Calculated properties

r2SCAN gives CsCdP3O9 in Pnma a volume per atom of 16.4 Å3/atom. In the lab, it shows a volume of 16.21 Å³/atom (diffraction).
r2SCAN predicts that the dysprosium cobalt germanide DyCo6Ge6 in P6/mmm, hexagonal has a volume per atom of 13.3 Å3/atom.
r2SCAN gives LaTl2Sn in P4/mmm a volume per atom of 28.5 Å3/atom.
r²SCAN+U predicts that the francium thallium iron oxide Fr2TlFeO4 in I-4, tetragonal has a volume per atom of 21.2 Å3/atom.
r2SCAN predicts that ScPtCuZn in F-43m has a volume per atom of 15.3 Å3/atom.
r2SCAN gives the sodium silver copper fluoride Na2AgCuF8 in P-1, triclinic a volume per atom of 13.7 Å3/atom.
r2SCAN predicts that the calcium iron nitride Ca3FeN3 in Cmcm, orthorhombic has a volume per atom of 15.2 Å3/atom.
r²SCAN+rVV10 predicts that the sodium hafnium tin telluride Na2Hf2SnTe6 in C2/m, monoclinic has a volume per atom of 31.4 Å3/atom.
r2SCAN gives CaMgPb in Pnma a volume per atom of 27.8 Å3/atom.
r2SCAN gives Ca2Au3Zn4In intermetallic in P-4m2, tetragonal a volume per atom of 20.4 Å3/atom.
r²SCAN+rVV10 gives the barium strontium antimonide BaSrSb4 in Pm, monoclinic a volume per atom of 33.6 Å3/atom.
r²SCAN+rVV10 gives C8H7O9Tb in P-1, triclinic a volume per atom of 9.2 Å3/atom.
r²SCAN+rVV10 predicts that C18H16N6 in P21/c, monoclinic has a volume per atom of 9.4 Å3/atom.
r²SCAN+rVV10 gives the cesium sodium neptunium bromide Cs2NaNpBr6 in Fm-3m, cubic a volume per atom of 36.9 Å3/atom.
r2SCAN predicts that the hafnium nickel germanide HfNiGe2 in P4/nmm, tetragonal has a volume per atom of 15.8 Å3/atom.
r2SCAN gives the strontium copper tin germanide Sr2Cu3SnGe4 in P-4m2, tetragonal a volume per atom of 19.9 Å3/atom.
r2SCAN predicts that CaIn2 intermetallic in Imma, orthorhombic has a volume per atom of 27.3 Å3/atom.
r²SCAN+U gives Pu4PI5 in C2/m a volume per atom of 36.7 Å3/atom.
r²SCAN+rVV10 predicts that C8H20N2O9 in C2/c, monoclinic has a volume per atom of 8.7 Å3/atom. Experimentally, C8H20N2O9 (C2/c) has a volume of 9.10 Å³/atom (86 K, diffraction).
r2SCAN gives Ti3Au4Al intermetallic in I4/mmm, tetragonal a volume per atom of 16.8 Å3/atom.
r2SCAN gives ZnGa6Sn intermetallic in P-1, triclinic a volume per atom of 19.2 Å3/atom.
r²SCAN+rVV10 gives the cesium thallium silver telluride CsTlAgTe2 in C2/m, monoclinic a volume per atom of 39.5 Å3/atom.
r2SCAN predicts that the magnesium ruthenium rhodium germanide MgRuRhGe in F-43m, cubic has a volume per atom of 13.8 Å3/atom.
r²SCAN+U predicts that the radium cobalt niobium oxide Ra2CoNbO6 in I4/mmm, tetragonal has a volume per atom of 14.0 Å3/atom.
r2SCAN predicts that Mo2RhIr5 intermetallic in Amm2, orthorhombic has a volume per atom of 14.3 Å3/atom.
r²SCAN+rVV10 predicts that the cesium silver ytterbium chloride Cs2AgYbCl6 in Fm-3m, cubic has a volume per atom of 29.2 Å3/atom.
r2SCAN gives La2GdSbO7 in Imma a volume per atom of 14.8 Å3/atom.
r2SCAN predicts that CaIrZnIn intermetallic in Cmc21, orthorhombic has a volume per atom of 20.6 Å3/atom.
r2SCAN gives Ta2Nb5Mo intermetallic in I4/mmm, tetragonal a volume per atom of 17.7 Å3/atom.
r2SCAN gives Na2TeO3 (sodium tellurite) in P21/c, monoclinic a volume per atom of 14.4 Å3/atom. As measured, it has a volume of 14.67 Å³/atom (diffraction).
r²SCAN+rVV10 gives C10H8MnN14 in P-1, triclinic a volume per atom of 11.0 Å3/atom.
r2SCAN gives AgSn5 intermetallic in Cmmm, orthorhombic a volume per atom of 25.9 Å3/atom.